Task: estimate the PBEsol result for KTcO₃ in Pm3̄m, cubic (wavelength: 633, thickness: 20).
Answer: minimum principal-axis plasma energy ħω_p,min 5.61 eV, photon-energy span of the optically clear window above the lowest-lying plasmon mode 0.59 eV, optical reflectivity at a wavelength of 633 nm 64 %, negative of the ratio of the real to the imaginary part of the permittivity at 633 nm 2.09, CIELAB lightness 43 and CIE a* 64

Q: What does r²SCAN give for Au₃Cd in P6₃/mmc, hexagonal?
A: The calculated band gap is 0.00 eV.

Q: What does r2SCAN, averaged at 300 K give for LiSr₂SbO in P4/mmm, tetragonal?
A: The average hole effective mass is 0.16 m_e.

Q: What does r2SCAN, under hydrostatic pressure give for BeB₂S₄ in I4̄, tetragonal?
A: The B (hydrostatic compression) is 96 GPa.

Q: What does r²SCAN give for ordered Cs₀.₅Na₀.₅VO₃ in C2/c, monoclinic?
A: The mass per unit volume is 3.51 g cm⁻³, the E_hull (compound itself excluded from the hull) is 10 meV per atom and the E_coh per atom is 5.33 eV/atom.

Q: What does r²SCAN give for Na₃SbO₄ in P2/c, monoclinic?
A: The shear modulus μ is 51 GPa and the Young's modulus (Y) is 127 GPa.

Q: What does HSE06 give for K2Na2BeP2 in R-3m?
A: The calculated band gap is 1.81 eV.

Q: What does r²SCAN give for Sr7W4O19 in C2/m (no spin)?
A: The heat of formation is -2.95 eV/atom.

Task: estimate the a learned potential, on a structure that the potential relaxed and DFT didn't result for Zr2TiTaP2 in Immm.
Answer: mean atomic volume of the structure optimised with a machine-learned potential and not with DFT 16.56 Å³ per atom, MLFF formation energy E_form of the MLFF-optimised structure without DFT re-optimisation -1.152 eV/atom and MLP-predicted formation energy with respect to competing phases for a structure relaxed by the MLP only, without DFT 45 meV per atom

Task: estimate the r2SCAN+rVV10 result for SrGeO3 in P-1.
Answer: total magnetic moment per atom 0.00 μB/atom

Q: What does PBE0 give for Ca(OH)F in P213?
A: The volume is 11.6 Å³ per atom.

Task: estimate the r²SCAN result for La2O2(CO3) in Cmcm.
Answer: mass per unit volume 5.33 g cm⁻³, E_hull (compound itself excluded from the hull) 22 meV per atom and E_coh per atom 6.74 eV/atom

Q: What does r2SCAN+rVV10 give for Sc2CBr2 in P-3m1?
A: The electron effective mass m* is 0.62 m_e.

Q: What does r²SCAN give for Tl₂Mn₂ThSe₅ in C2/m, monoclinic?
A: The calculated minimum direct band gap is 1.86 eV.

Q: What does r²SCAN give for La₂W₃O₁₂ in C2/c, monoclinic?
A: The mass per unit volume is 6.56 g cm⁻³, the E_hull (compound itself excluded from the hull) is -4 meV per atom and the E_coh per atom is 6.74 eV/atom.
As measured, it has a density of 6.57 g/cm³.

Q: What does r²SCAN give for Ir4Zn3Ge in Im-3m?
A: The heat of formation is -0.25 eV/atom.

Task: estimate the r2SCAN+D4 result for LuSeBr in Pmmn, orthorhombic.
Answer: electron DOS mass 0.96 m_e, minimum interband spacing to the next-higher band over near-edge electron states 0.00 eV, effective electron mass mn* in the direction of lowest mass 0.42 m_e, m*e along the heaviest axis 1.24 m_e, energy separation to the next conduction band at the CBM 0.86 eV and hole DOS mass 1.50 m_e

Q: What does r2SCAN, without spin-orbit coupling give for Ca₃SbN in R3̄m, rhombohedral?
A: The electron effective mass m* is 0.65 m_e.

Q: What does PBE give for HfSnN₂ in R3m, rhombohedral?
A: The heat of formation is -0.62 eV/atom.

Q: What does r2SCAN+rVV10 give for Sn₆SiO₈ in F4̄3m, cubic?
A: The volume is 18.2 Å³ per atom.
Experimentally, Sn6SiO8 (P63mc) has a volume of 18.77 Å³/atom (diffraction).

Q: What does vdW-DF3-opt2 give for AgBr₃ in R3̄m, rhombohedral?
A: The volume is 30.3 Å³ per atom.

Task: estimate the HSE06, of the electrons alone, at long wavelengths result for Cs₃AlF₆ in Fm3̄m, cubic.
Answer: optical birefringence 0.000 and index of refraction 1.460

Task: estimate the r²SCAN result for Y2Ru2Ge in Immm.
Answer: photon-energy span of the hyperbolic band 0.00 eV, chroma 2, CIELAB lightness 75, CIE a* 2, b* component in CIE L*a*b* color space -1 and minimum principal-axis plasma energy ħω_p,min 2.39 eV

Task: estimate the isotropic Eliashberg theory in PBEsol result for Ti₂RuIr in Fm3̄m, cubic.
Answer: superconducting critical temperature Tc from the isotropic Eliashberg equations 14.3 K

Q: What does r2SCAN+rVV10 give for KSbTe₂ in P6₃/mmc, hexagonal (remark: without LO-TO splitting)?
A: The highest-frequency Γ mode without LO–TO splitting is 167 cm^-1.

Q: What does r2SCAN+rVV10, for one domain at 0 K give for gamma-CuCl?
A: The absolute value of the piezoelectric charge constant d33 along the c axis is 0.0 pC/N.

Task: estimate the G₀W₀@r2SCAN (with r2SCAN's spin-orbit coupling added) result for SrBiO₂Cl in Cmcm, orthorhombic.
Answer: smallest direct bandgap in single-shot GW (G₀W₀) with spin–orbit effects 4.97 eV and calculated offset of the smallest direct gap above the band gap in G0W0 with SOC 0.05 eV

Task: estimate the r²SCAN result for AgSCN in R3m.
Answer: heat of formation 0.24 eV/atom
Measurements on AgSCN (thiocyanate, C2/c) find a formation enthalpy of 21 kcal/mol, or 0.228 eV/atom (298 K).

Task: estimate the r²SCAN result for ScTaS₄ in I4̄, tetragonal.
Answer: volume 29.2 Å³ per atom

Task: estimate the r²SCAN result for ZrO2 in Pbcn.
Answer: mass per unit volume 5.48 g cm⁻³, E_hull (compound itself excluded from the hull) 41 meV per atom and E_coh per atom 7.49 eV/atom
In experiments on ZrO2 (P21/c), the cohesive energy is 7.59 eV per atom (atomization enthalpy at 298 K, from measured heats, thermochemical cycle). In experiments on ZrO2 (phase not stated), the density is 6.1 g/cm³ (structural zirconia ceramic).

Q: What does r2SCAN, of the electrons alone, at long wavelengths give for ThAg₂As₂ in P3̄m1, trigonal?
A: The index of refraction is 3.923 and the optical birefringence is 0.192.

Task: estimate the PBE result for BaHf₃P₄ in R3̄m, rhombohedral.
Answer: volume 20.9 Å³ per atom